DFT results

Calculations on perovskite terbium manganite with HSEsol (remark: without LO-TO splitting) yield a highest zone-center phonon of 695 cm⁻¹. Measurements on TbMnO3 (Pnma) find a highest zone-centre phonon of 644.4 cm⁻¹ (orthorhombic perovskite, single crystal, 300 K, far-infrared reflectivity). Calculations on ytterbium monotelluride (Fm-3m) with r²SCAN0 (remark: without LO-TO splitting) yield a highest zone-center phonon of 106 cm⁻¹. Experimentally, it has a zone-centre TO phonon of 98 cm⁻¹ (IR). Calculations on spinel silver(I) molybdate with PET-OMat, harmonic, on a structure that the potential relaxed and DFT didn't (remark: without LO-TO splitting) yield a highest zone-center phonon of 789 cm⁻¹. Measurements on it find a highest zone-centre phonon of 872 cm⁻¹ (powder, 295 K, micro-Raman). Calculations on cubic boron monoarsenide with r²SCAN0 (remark: without LO-TO splitting) yield a highest zone-center phonon of 729 cm⁻¹. Experiment gives it a highest zone-centre phonon of 697.7 cm⁻¹ (zinc blende, single crystal, Raman spectroscopy). With vdW-DF3-opt2, we obtain for 211 MAX phase Nb2AlC (remark: without LO-TO splitting) a highest zone-center phonon of 641 cm⁻¹. With B3LYP, we obtain for pyrope garnet Mg3Al2Si3O12 (remark: without LO-TO splitting) a highest zone-center phonon of 1058 cm⁻¹. Calculations on T′-Nd2CuO4 (I4/mmm) with BLYP (remark: without LO-TO splitting) yield a highest zone-center phonon of 481 cm⁻¹. In experiments on Nd2CuO4 (I4/mmm), the highest zone-centre phonon is 510 cm⁻¹ (single crystal, 300 K, infrared reflectance). With revPBE+D3, we obtain for α-elemental tin (Fd-3m) (remark: without LO-TO splitting) a highest zone-center phonon of 185 cm⁻¹. Measurements on Sn (alpha-Sn, diamond structure, Fd-3m) find a highest zone-centre phonon of 197 cm⁻¹ (film, Raman spectroscopy).